Compound, Symmetry, Case, Functional, Cell volume per atom [Å^3/atom], experiment
Cd4SSeTe2, P-42m, -, PET-OMat-S+D3(BJ) (machine-learned potential), 31, -
Zn3SSeTe, Cm, uniaxial strain ∥ [010]: -1.6%, PBE, 24, -
BaPbSn2O6, Amm2, -0.5% biaxial strain in the (001) plane, PET-OMAD-S+D3(BJ) (machine-learned potential), 14, -
Hf5ZrN6, P2/m, -, vdW-DF-cx, 12, -
BiAlO3, R3m, under biaxial strain of +1.5% in the (0001) plane, PET-OMat-S (machine-learned potential), 12, -
rutile SnO2, P42/mnm, under 8 GPa pressure, PBE+D3(BJ), 12, SnO2 (P42/mnm) at ambient pressure: volume = 11.91 Å³/atom (diffraction)
TaSiGe2, P3m1, -, PBE, 23, -
ordered Ge0.5Sn0.5O2, Cmmm, -, AM05, 11, -
TiWZrC2, R3m, -, PET-OMat-S (machine-learned potential), 13, -
ordered Ga0.5Al1.5O3, Cm, -, PBEsol, 10, -
ordered Ga0.25In0.75Sb, Amm2, uniaxial strain ∥ [010]: +1.2%, SevenNet-l3i5 (machine-learned potential), 35, -
AuC6, P6/mmm, at 3 GPa, PET-OMAD-S (machine-learned potential), 11, -